Cd$_{5}$ZnP$_{2}$BiAs [Amm2] / PBEsol / density of states within about 0.4 eV of the Fermi level 0.128 states/eV per atom
Fe$_{2}$Ni$_{2}$AuCu [Pm], zinc dopant on a gold site (Zn$_\text{Au}$), 16.7% Zn-doped / r2SCAN / density of states within about 0.4 eV of the Fermi level 0.763 states/eV per atom / spin polarisation near the Fermi level -59.63 % / net spin moment of the cell 43.55 μB / largest spin moment on one atom 3.035 μB
TaFe$_{3}$ [Fm$\bar{3}$m] / WC / density of states within about 0.4 eV of the Fermi level 0.610 states/eV per atom / spin polarisation near the Fermi level -1.93 % / largest spin moment on one atom 2.557 μB
Pt$_{2}$Cu$_{2}$Te$_{3}$S [I4/mmm] / r2SCAN / density of states within about 0.4 eV of the Fermi level 0.505 states/eV per atom
Fe$_{2}$PCl, silicon dopant on a phosphorus site (Si$_\text{P}$) in a sheet, 11.1% Si-doped / PBEsol / density of states within about 0.4 eV of the Fermi level 0.736 states/eV per atom / spin polarisation near the Fermi level -12.10 %
TaMo$_{3}$N$_{4}$ [P$\bar{6}$m2], bismuth dopant on a tantalum site (Bi$_\text{Ta}$), 1 out of 4 / PBE / density of states within about 0.4 eV of the Fermi level 0.379 states/eV per atom
Fe$_{2}$Ni [Immm], zinc dopant on a nickel site (Zn$_\text{Ni}$), 1 out of 9 / r2SCAN / density of states within about 0.4 eV of the Fermi level 0.657 states/eV per atom / spin polarisation near the Fermi level -55.27 % / net spin moment of the cell 55.17 μB / largest spin moment on one atom 2.885 μB
L12 HfRh$_{3}$, titanium dopant on a hafnium site (Ti$_\text{Hf}$), 1 out of 8 / revTPSS / density of states within about 0.4 eV of the Fermi level 0.834 states/eV per atom
skutterudite cobalt triphosphide / LDA (remark: doubtful) / density of states within about 0.4 eV of the Fermi level 0.052 states/eV per atom
TiNbS$_{4}$ [Cmmm], nitrogen dopant on a sulfur site (N$_\text{S}$) (next to 2 Nb and 1 Ti), 1 out of 16 / r2SCAN / density of states within about 0.4 eV of the Fermi level 0.366 states/eV per atom
LaGa$_{2}$ [Cmmm], neutral oxygen in an interstitial position (O$_\text{i}$), 24-atom supercell at -2.4% (11$\bar{2}$0) epitaxial strain / PBEsol / density of states within about 0.4 eV of the Fermi level 0.510 states/eV per atom
Sc$_{4}$FeCo$_{3}$Rh$_{4}$ [P2/m] / LDA / density of states within about 0.4 eV of the Fermi level 1.077 states/eV per atom / spin polarisation near the Fermi level -18.20 % / largest spin moment on one atom 2.102 μB
stannite copper manganese tin sulfide / PBEsol / density of states within about 0.4 eV of the Fermi level 0.179 states/eV per atom / spin polarisation near the Fermi level 14.13 % / largest spin moment on one atom 3.988 μB [lab value: ordered moment = 4.28 μB (single crystal, for Mn, 2 K, single-crystal neutron diffraction)]
cuprostibite (dicopper antimonide), silver dopant on a copper site (Ag$_\text{Cu}$) (12-fold site), -1.5% (001) epitaxial strain, dopant fraction 1/16 / PBE+D3(BJ) / density of states within about 0.4 eV of the Fermi level 0.305 states/eV per atom
HfCoNiSi$_{2}$ [I$\bar{4}$m2], neutral hafnium vacancy (V$_\text{Hf}$), supercell size: 25 atoms / PBE / density of states within about 0.4 eV of the Fermi level 0.668 states/eV per atom
NbWS4 [Pm] / GFN1-xTB (tight binding) / density of states within about 0.4 eV of the Fermi level 0.564 states/eV per atom
ZrSnSe3S, sheet / PBE / density of states within about 0.4 eV of the Fermi level 0.170 states/eV per atom
ordered TiTe$_{0.25}$S$_{0.75}$ [P$\bar{6}$m2], neutral sulfur vacancy (V$_\text{S}$) (site 1 of 2), supercell size: 32 atoms / PBE / density of states within about 0.4 eV of the Fermi level 0.786 states/eV per atom
SrAu5 [P6/mmm], neutral Au vacancy (8-fold site), 54-atom cell / PBE / density of states within about 0.4 eV of the Fermi level 0.347 states/eV per atom
Nb4Se7Te [P3m1] / GFN1-xTB (tight binding) / density of states within about 0.4 eV of the Fermi level 1.077 states/eV per atom
vacancy-ordered double perovskite Rb2WCl6 [Fm-3m], neutral Rb vacancy, 36-atom cell / PBEsol (remark: doubtful) / density of states within about 0.4 eV of the Fermi level 0.733 states/eV per atom
TaMoCo$_{2}$ [Cmmm], palladium dopant on a cobalt site (Pd$_\text{Co}$), 12.5% Pd-doped / PBEsol / density of states within about 0.4 eV of the Fermi level 0.929 states/eV per atom
HfZrTi$_{6}$N$_{8}$ [P2/m] / PBE / density of states within about 0.4 eV of the Fermi level 0.406 states/eV per atom / energy of mixing from ZrTi3N4 and HfTi3N4 in the R-3m structure 0.241 meV/atom
C14 CaMg$_{2}$, zirconium dopant on a calcium site (Zr$_\text{Ca}$), 1 out of 12 / PBEsol / density of states within about 0.4 eV of the Fermi level 0.729 states/eV per atom